Calculations on a 2D sheet of HfSeS with HSEsol yield an ionization energy of 6.43 eV. With DFT-LDA, we obtain for a (11-20) slab of ordered In0.4Ga0.6As [R3m, No. 160] (slab thickness = 8.2 Å) an ionization energy of 5.01 eV. With rev-vdW-DF2, we obtain for a 2D sheet of ordered GeS0.5Se0.5 [P2_1/m, No. 11] (4 ML) an ionization energy of 4.89 eV. Measurements on GeS0.5Se0.5 (alloy, Pnma) find an ionisation energy of 5.6 eV (XPS). With TPSS, we obtain for the (111) surface of diamond cubic Si [Fd-3m] (9.5 Å film, hydrogen-capped) an ionization energy of 4.91 eV. With PBE+D3(BJ), we obtain for Pb-site Al in a sheet of lead oxide (PbO) (dopant: Al, 25%) (remark: doubtful) an ionization energy of 2.67 eV. Calculations on a 2D sheet of ordered In0.5Ga0.5S0.5Te0.5 with DFT (PBEsol) (remark: doubtful) yield an ionization energy of 5.25 eV. With vdW-DF-C09, we obtain for a (110) slab of zinc-blende AlAs (slab thickness = 12.2 Å) an ionization energy of 5.29 eV. Experimentally, AlAs (F-43m) has an ionisation energy of 6 eV. With HSE06@PBE, we obtain for the (11-20) surface of YNbN2S [P-6m2] (5.5 Å film) an ionization energy of 5.98 eV. Calculations on a (110) slab of tin oxide (SnO2) [I-42d, No. 122] (slab thickness = 6.2 Å) with HSE06@PBE yield an ionization energy of 9.01 eV. Experimentally, SnO2 (P42/mnm) has an ionisation energy of 8.6 eV. Calculations on a (11-20) slab of ordered In0.5Ga0.5P [P3m1, No. 156] (slab thickness = 8.0 Å) with DFT (PBEsol) yield an ionization energy of 5.43 eV. With PBE+rVV10L, we obtain for a sheet of 1T-SnSe2 [P-3m1] (4 layers) an ionization energy of 5.88 eV. With DFT (PBEsol), we obtain for a (100) slab of indium gallium phosphide (In2GaP3) [Imm2, No. 44] (slab thickness = 4.0 Å) an ionization energy of 5.43 eV.